First-principles data

## S5SeV3 (No. 156)
HSE06+D3(BJ) results
magnetic moment per atom: 0.33 μ_B/atom

## AlCu4Ti (No. 65)
PBEsol results
ρ(300 K): 18.2 uOhm cm

## AgAuCl6 (No. 148), -1.5% equibiaxial strain in (0001)
PBEsol results
lowest zone-centre optic mode frequency (negative when imaginary): 56.71 cm-1

## Al2B3N5 (R3m), at 5 GPa
r2SCAN results
ΔV/V0: -1.707 %

## Cl6Cs2PbZn (No. 225)
PBEsol+D3(BJ) results
remark: doubtful: it includes the strain energy of another functional's geometry
formation energy per atom: -1.78 eV atom⁻¹

## Ag2GaAlS4 (I-4)
PBEsol results
direction-averaged hole mass mh (harmonic mean): 0.523 m₀
modulus of rigidity (Hill average): 21.49 GPa
Hill-averaged Young's modulus: 58.75 GPa
elastic tensor component C11: 94.73 GPa
elastic tensor component C12: 65.71 GPa

## H2ILa (No. 164), under +3.6% shear between [11-20] and [0001]
DD-r2SCANH results
computed minimum direct band gap: 4.087 eV

## ordered HgS0.75Se0.25 (No. 31)
PBEsol results
lowest zone-centre optic mode frequency (negative when imaginary): 22.08 cm-1

## As3AlN3P (P3m1)
SOGGA results
computed band gap: 0.00 eV

## ordered Ge0.5SiSn0.5PbC2 (No. 1), +1% [001] uniaxial strain
HSE06 results
remark: without LO-TO splitting
highest-frequency Γ mode without LO–TO splitting: 738 cm-1

## AgMg2Pt (No. 225)
PBEsol results
compression modulus: 101 GPa

## ordered CdS0.25Te0.625Se0.125 (No. 1)
Stillinger-Weber (force field) results
polycrystalline transverse sound velocity: 2.084 km s⁻¹
ΘD (elastic): 220.8 K

## InAlGaP3 (Cc)
HSE06 results
computed band gap: 2.30 eV

## α-PbO2-type O2Sn
DSH results
computed band gap: 4.33 eV
measured: O2Sn (Pbcn): band gap 3.74 eV (film, optical transmission)

## RbGaGeBr2Cl4 (C2)
r2SCAN results
direction-averaged hole mass mh (harmonic mean): 3.634 m₀
ω_max(Γ) of the simulation cell: 263.9 cm-1

## Al2As3Ga (No. 156), +1.6% equibiaxial strain in (11-20)
HSE06 results
computed band gap: 1.73 eV

## GaN, biaxially strained by +3% in the (11-20) plane, cell otherwise fixed
r2SCAN results
static dielectric constant: 10.9
measured: unstrained GaN (wurtzite, P63mc): static permittivity 10 (average)

## ClPSe (No. 11)
rVV10 results
mass density: 3.431 g/cc
average nearest-neighbor distance ⟨dNN⟩: 2.495 Å
lattice parameter a: 6.087 Å
unit-cell edge length b: 3.663 Å
unit cell dimension c: 6.313 Å
conventional unit-cell parameter β: 91.02 deg

## Mg3CdCu2 (P4/mmm)
PET-OMAD-S (machine-learned potential) results
formation energy per atom: -0.09 eV atom⁻¹

## Hg2MgO6Zn3 (No. 6)
PBEsol results
polycrystalline transverse sound velocity: 1.708 km s⁻¹
ΘD (elastic): 252.7 K

## Ta2Rh (I4/mcm)
PBEsol results
remark: without LO-TO splitting
highest-frequency Γ mode without LO–TO splitting: 334 cm-1

## HgS2Sn (No. 166)
PBEsol results
compression modulus: 25 GPa

## PbSi7 (No. 8)
GFN1-xTB (tight binding) results
remark: without LO-TO splitting
highest-frequency Γ mode without LO–TO splitting: 454 cm-1

## S5SrZn4 (No. 12)
PBEsol results
electron band mass: 0.42 m₀